Computed values

formula, symmetry, case, measured, method, calculated band gap Eg [eV]
ordered Sn0.75Ge0.25Se, -, 2D form, -, PBE+SOC, 0.97
SrCaZr2O6, "P4/mmm, tetragonal", -, -, LDA+U, 3.31
TiSn2S6, -, 2D form, -, HSE03, 1.21
BaSrTi2O6, Fm-3m, +3% uniaxial strain along [111], "BaSrTi2O6 (alloy, Pm-3m): band gap 3.46 eV (film, optical absorption edge)", HSE06, 3.18
Y3AlO6, "Cm, monoclinic", -, -, PW91, 3.93
BiSbSeTe2, -, "2D form, -1.5% uniaxial strain along a shortest lattice vector", -, PBE, 0.73
titanium dioxide (TiO2), "Fd-3m, cubic", -2.25% biaxial strain in the (110) plane, unstrained TiO2 (phase not stated): band gap 3.0 eV (298 K), PBE, 3.35
Pb2STe, P4/mmm, -, -, SCAN, 0.29